DFT results

In the lab, CClN (Pmmn) shows a highest zone-centre phonon of 2210 cm⁻¹ (polycrystal, 78 K, Raman). With DFT (LDA), we obtain for orthorhombic CClN [#59] (remark: without LO-TO splitting) a highest optical phonon frequency at Γ of 2244 1/cm.

Calculations on rhombohedral TlLaIn2Cl6 [#146] with DFT-PBEsol (remark: without LO-TO splitting) yield a highest optical phonon frequency at Γ of 244 1/cm.

Calculations on rhombohedral Zr2V3Mo2 [#166] with DFT-PBEsol (remark: without LO-TO splitting) yield a highest optical phonon frequency at Γ of 233 1/cm.

Calculations on trigonal Zr3Se2Te4 [#164] with HSE06+D3(BJ) (remark: without LO-TO splitting) yield a highest optical phonon frequency at Γ of 262 1/cm.

Calculations on tetragonal Hf4VCN4 [#107] with MACE-MPA-0 (machine-learned potential) (remark: without LO-TO splitting) yield a highest optical phonon frequency at Γ of 558 1/cm.

With PET-OMat-S (machine-learned potential), we obtain for FeVAs2O8F2 [P-1] (remark: without LO-TO splitting) a highest optical phonon frequency at Γ of 891 1/cm.

With PET-OMat-S (machine-learned potential), we obtain for orthorhombic nickel tantalate [#65] (remark: not the ground state; without LO-TO splitting) a highest optical phonon frequency at Γ of 860 1/cm.

With PET-OMat-S (machine-learned potential), we obtain for monoclinic CsTiSe2 [#15] (remark: without LO-TO splitting) a highest optical phonon frequency at Γ of 343 1/cm.